{"compound": "HfPtPd2", "space_group": "P4/mmm", "method": "vdW-DF2", "elastic Debye temperature θD [K]": 270.9}
{"compound": "tetragonal KLi2VO4 (potassium lithium vanadium oxide)", "space_group": "I-42m", "method": "PBEsol", "bulk modulus K [GPa]": 56}
{"compound": "orthorhombic GaAl2N3 (gallium aluminum nitride)", "space_group": "Imm2", "method": "PBEsol", "remark": "without LO-TO splitting", "highest optical phonon frequency at Γ [cm⁻¹]": 715}
{"compound": "tetragonal BaKSeCl", "space_group": "P4/mmm", "method": "PET-OMAD-S (machine-learned potential)", "formation energy [eV/atom]": -1.96}
{"compound": "tetragonal Ga5P2As2Sb", "space_group": "I-4m2", "method": "HSE06", "computed energy band gap [eV]": 1.33}
{"compound": "tetragonal Fe-Ni compound Fe4Ni5", "space_group": "I4/mmm", "method": "r²SCAN", "average volume per atom [Å³ per atom]": 11.2}
{"compound": "monoclinic Hf2GeS4Se2", "space_group": "Cm", "method": "HSE06+D3(BJ)", "formation energy [eV/atom]": -1.21}
{"compound": "rhombohedral KAsF6 (potassium hexafluoroarsenate(V))", "space_group": "R-3", "system": "+3% strain applied along the [0001] axis", "method": "PBEsol", "lowest zone-centre optic mode frequency (negative when imaginary) [cm⁻¹]": 25.09, "relative permittivity εr (electronic contribution, averaged over directions)": 1.978, "polarization-averaged long-wavelength refractive index": 1.406, "birefringence (ne − no)": 0.010}
{"compound": "monoclinic SnZnAu2STe3", "space_group": "Cm", "method": "PBEsol", "average volume per atom [Å³ per atom]": 28.5}
{"compound": "CaHgF4", "space_group": "P4/mmm", "method": "r²SCAN", "computed energy band gap [eV]": 3.00}
{"compound": "Nb2VWAl2", "space_group": "C2/m", "method": "N12", "electronic density of states near the Fermi level (within about 0.4 eV) [states/eV per atom]": 0.797, "enthalpy of mixing ΔH_mix from the Imma end members NbVAl and NbWAl [meV atom⁻¹]": -3.807}
{"compound": "VTe2", "space_group": "P-6m2", "system": "+2% biaxial strain in the (0001) plane", "method": "SOGGA", "magnetization M [μB per atom]": 0.31}
{"compound": "Heusler AlPd2Zr", "method": "revTPSS", "electronic density of states near the Fermi level (within about 0.2 eV) [states/eV per atom]": 0.682, "Fermi velocity averaged over the Fermi surface [10⁵ m/s]": 3.913}
{"compound": "tetragonal Hf2NbInC (hafnium niobium indium carbide)", "space_group": "P4/mmm", "method": "SG4", "average volume per atom [Å³ per atom]": 17.2}
{"compound": "tetragonal Lu-Ru-Ir-Ga compound LuRuIrGa2", "space_group": "I-4m2", "method": "HSE06", "average volume per atom [Å³ per atom]": 17.6}
{"compound": "tetragonal Ag2InGaTe4 (silver indium gallium telluride)", "space_group": "I-42m", "method": "r²SCAN", "formation energy [eV/atom]": -0.34}
{"compound": "Hf2Sn", "space_group": "I4/mcm", "method": "r²SCAN", "remark": "without LO-TO splitting", "highest optical phonon frequency at Γ [cm⁻¹]": 255}
{"compound": "CuAgCd2Ga2Se6", "space_group": "P1", "method": "r2SCAN+rVV10", "enthalpy of mixing ΔH_mix from the Cm end members AgCdGaSe3 and CuCdGaSe3 [meV atom⁻¹]": 5.191}
{"compound": "monoclinic SrSnS2 (strontium tin sulfide)", "space_group": "P21/m", "method": "r²SCAN", "average volume per atom [Å³ per atom]": 26.7}
{"compound": "orthorhombic W-Mo-Ir-Pt compound W2Mo2Ir3Pt", "space_group": "Cmm2", "method": "PBEsol", "electronic density of states near the Fermi level (within about 0.2 eV) [states/eV per atom]": 0.527, "shear modulus (VRH average) [GPa]": 199.3, "Hill Young's modulus EH [GPa]": 500.9, "Poisson's ratio (Hill)": 0.257, "polycrystalline P-wave velocity [km/s]": 5.690, "transverse acoustic velocity vT in polycrystalline form [km/s]": 3.254}
{"compound": "Ba3Cd2Sb4", "space_group": "C2/m", "method": "r2SCAN+D4+SOC", "formation energy [eV/atom]": -0.96}
{"compound": "trigonal Ni-Au-Pb compound NiAuPb2", "space_group": "P-3m1", "method": "HSE06", "remark": "without LO-TO splitting", "highest optical phonon frequency at Γ [cm⁻¹]": 197}
{"compound": "rhombohedral Si4GeSn3", "space_group": "R3m", "system": "(0001) plane strained biaxially by +1%", "method": "LDA", "electronic density of states near the Fermi level (within about 0.2 eV) [states/eV per atom]": 0.172}
{"compound": "HfGe2", "space_group": "Cmcm", "system": "-0.75% biaxial strain in the (001) plane", "experimental value": "unstrained HfGe2 (Cmcm): band gap = 0 eV (a metal, no gap)", "method": "r²SCAN", "computed energy band gap [eV]": 0.00}
{"compound": "SrCu2O3", "space_group": "Cmmm", "system": "at 15 GPa", "method": "PBEsol+DMFT", "maximum long-time d-shell magnetic moment in the paramagnetic phase [Bohr magnetons]": 0.767, "largest instantaneous d-electron local moment [Bohr magnetons]": 0.911}
{"compound": "orthorhombic CsMgAuS2 (cesium magnesium gold sulfide)", "space_group": "Cmme", "method": "TASK", "computed minimum direct energy gap [eV]": 3.542}
{"compound": "MgCu2O3", "space_group": "Pmmn", "method": "PBEsol+DMFT", "maximum long-time d-shell magnetic moment in the paramagnetic phase [Bohr magnetons]": 0.851, "largest instantaneous d-electron local moment [Bohr magnetons]": 0.936}
{"compound": "rhombohedral Zr2ZnN (zirconium zinc nitride)", "space_group": "R-3m", "method": "PET-OMat-S (machine-learned potential)", "formation energy [eV/atom]": -1.03}
{"compound": "MgZn2O3", "space_group": "I4/mmm", "system": "at 4.5 GPa", "method": "r²SCAN", "(V − V0)/V0 [%]": -2.288}
{"compound": "hexagonal LuHBrI", "space_group": "P63mc", "method": "LDA", "me* [m0]": 0.61}
{"compound": "famatinite Cu3SbS4", "space_group": "I-42m", "experimental value": "volume = 19.49 Å³/atom (diffraction)", "method": "r²SCAN", "average volume per atom [Å³ per atom]": 19.4}
{"compound": "tetragonal LiZnPO4 (lithium zinc orthophosphate)", "space_group": "I-4", "system": "-0.5% strain applied along the [100] axis", "method": "DD-r2SCANH", "computed energy band gap [eV]": 8.66}